crystal; symmetry; case; theory; remark; result; expt.
Re3V3Pt2; P-6m2; -; revTPSS; -; density of states within about 0.2 eV of the Fermi level 1.165 states/eV per atom; -
Ge2Ga2Te5; #164; +2% isotropic strain within the (0001) plane; LDA (VWN); doubtful; density of states within about 0.2 eV of the Fermi level 0.392 states/eV per atom; -
lead hafnium tin oxide Pb2HfSnO6; #87; +0.8% isotropic strain within the (100) plane; SevenNet-l3i5 (machine-learned potential); -; volume 14.2 Å³ per atom; -
příbramite (CuSbSe2); #62; +3% biaxial strain parallel to (001), zero out-of-plane strain; GLLB-SC; -; mean electron effective mass 0.37 electron masses; -
ordered PbTe0.5S0.5; #166; -; DFT (PBE); -; formation energy -0.55 eV per atom; -
zinc blende FeN; #216; -; WC; -; volume 9.1 Å³ per atom; volume = 9.99 Å³/atom (diffraction)
beta-Y2Si2O7; -; -; GW (G₀W₀@PBE); -; calculated smallest direct gap 6.950 eV; -
hafnium vanadium oxide HfVO4; #65; -; AM05; -; net magnetic moment 0.17 μB per atom; -
CdGe2SiTe5; #156; -2.4% isotropic strain within the (0001) plane; r²SCAN+rVV10; -; density of states within about 0.2 eV of the Fermi level 0.503 states/eV per atom; -
TiO2(B); C2/m; -; rigid-ion Morse (force field); doubtful: it relaxed to a cell whose proportions differ from the given one's by over 8%; volume 12.2 Å³ per atom; TiO2 (P42/mnm): volume = 10.40 Å³/atom (diffraction)
ordered Ge1.5Si1.5N4; #174; +1% isotropic strain within the (0001) plane; DFT (PBE); -; "energy relative to the unstrained cell 3.117 meV/atom; mean in-plane stress, positive in tension 4.455 GPa"; -
nickel silicide Ni2Si; #62; -; SevenNet-0 (machine-learned potential); -; formation energy -0.56 eV per atom; formation enthalpy = -132 kJ/mol, or -0.455 eV/atom (anti-PbCl2 type, low-temperature form, 298 K)